SrCu9Si4 (I4/mcm): theory against experiment

### Volume
| source | value | notes |
|---|---|---|
| r2SCAN | 13.47 Å³/atom | calculated |
| lab | 13.78 Å³/atom | diffraction |